compound  symmetry  method  E_form [eV per atom]  measured
KYbW2O8  C2/c  r2SCAN+D4  -2.70  -
orthorhombic LaGaO3  Pnma  DFT (r2SCAN)  -2.96  -
monoclinic Pb7Bi4Se13  C2/m  r2SCAN+D3  -0.57  -
hexagonal Y5Pb3  P63/mcm  vdW-DF-cx  -0.65  formation enthalpy -518.4 kJ/mol, or -0.6716 eV/atom (high-temperature direct synthesis calorimetry)